DFT results

| compound | space group | system | functional | remark | top optical phonon [cm-1] | measured |
|---|---|---|---|---|---|---|
| Mg$_4$ZrN$_4$ | P$\bar{4}$3m | - | PBEsol | without LO-TO splitting | 661 | - |
| AlSb | F-43m | - | r²SCAN | without LO-TO splitting | 315 | highest zone-centre phonon 319 cm⁻¹ (infrared reststrahlen reflectivity) |
| Al2NP | P3m1 | - | PBEsol | without LO-TO splitting | 643 | - |
| orthorhombic tridymite (SiO$_2$) | C222$_1$ | under biaxial strain of -1% in the (001) plane | PBE | without LO-TO splitting | 1216 | unstrained SiO2 (rutile (stishovite), P42/mnm): highest zone-centre phonon 967 cm⁻¹ (Raman scattering) |
| Al$_3$NPAs | P3m1 | - | PET-OMat-S (machine-learned potential) | without LO-TO splitting | 657 | - |
| ordered CdS$_{0.5}$Se$_{0.5}$ | P6$_3$mc | cell parameters taken from Hg$_2$SSe | PET-MAD-S 1.6 (machine-learned potential) | without LO-TO splitting | 271 | - |
| 4H-GeC | - | under biaxial strain of +2% in the (0001) plane | r²SCAN | without LO-TO splitting | 769 | - |
| ordered InSe$_{0.5}$S$_{0.5}$ | P3m1 | external pressure of 6 GPa | PET-OMAD-S+D3(BJ) (machine-learned potential) | without LO-TO splitting | 321 | - |
| ordered Cd$_{0.5}$Zn$_{0.5}$Te | P$\bar{4}$m2 | under biaxial strain of -2% in the (001) plane | PBE | without LO-TO splitting | 169 | - |
| Tc$_2$Al | I4/mmm | under uniaxial strain of -1.5% in the [001] direction | PET-OMAD-S (machine-learned potential) | without LO-TO splitting | 356 | - |
| Ca$_4$SbB$_3$O$_{10}$ | Cm | - | MACE-MPA-0 (machine-learned potential) | without LO-TO splitting | 1307 | - |
| Pb$_3$ZrF$_{10}$ | Pmmm | - | PET-MAD-S 1.6 (machine-learned potential) | without LO-TO splitting | 512 | - |
| Ir$_2$NiCuAl$_4$ | Cmmm | - | PET-OMat-S (machine-learned potential) | without LO-TO splitting | 385 | - |
| CdO | Fm-3m | at 12 GPa | PBEsol | without LO-TO splitting | 313 | CdO (rocksalt, Fm-3m) at ambient pressure: highest zone-centre phonon 262 cm⁻¹ (infrared measurements) |
| Li$_2$CuBr$_3$ | P$\bar{3}$m1 | - | PET-MAD-S 1.6 (machine-learned potential) | without LO-TO splitting | 350 | - |
| Mn3Ga | Pm-3n | - | SevenNet-l3i5 (machine-learned potential) | not the ground state; without LO-TO splitting | 327 | - |